Simulation summary

Formula & Space group & Case & Method & Remark & Result & measured \\
\hline
hcp manganese metal(0001) & - & 8.0 Å thick & GGA-PBE & doubtful & theoretical band-gap energy 0.00 eV & bulk Mn (phase not stated): band gap = 0 eV (a metal, no gap) \\
hexagonal cadmium telluride & - & neutral Cd interstitial, 36-atom host supercell & HSE06@PBE & - & theoretical highest occupied to lowest unoccupied eigenvalue gap 0.661 eV & - \\
γ′-Ni3Ga & - & - & GGA-PBE & - & formation energy -0.29 eV per atom & - \\
ordered Ta0.5Nb0.5S1.5Se0.5 & P3m1, trigonal & neutral missing Se atom, 24-atom cell, μ_i = μ_i(pure element) & rev-vdW-DF2 & - & defect formation enthalpy ΔH_f 2.08 eV & - \\
ordered W0.5Mo0.5Se2 & C2/m, monoclinic & 2D sheet, 2-layer stack & DFT-LDA & - & theoretical band-gap energy 1.23 eV & W0.5Mo0.5Se2 (monolayer, P63/mmc): optical gap = 1.57 eV (monolayer, 300 K, photoluminescence) \\
ZrTi5N6 & C2/m, monoclinic & neutral missing N atom (next to 5 Ti and 1 Zr), 36-atom host supercell & GGA-PBEsol & - & average outward relaxation of the first-neighbor shell around the defect 0.089 Å; largest displacement magnitude among host-lattice atoms 0.111 Å & - \\
ordered In0.5Ga0.5Se & R3m, rhombohedral & 2D sheet, 3-layer stack & PBE+D3(BJ) & doubtful & valence band maximum below the vacuum level 5.12 eV & - \\
α-quartz GeO2 & P3221 & (0001) surface, 9.5 Å film & PBE+D3 & - & theoretical E_g^dir 3.498 eV & bulk GeO2 (hexagonal, quartz type, P3121): band gap = 6.6 eV \\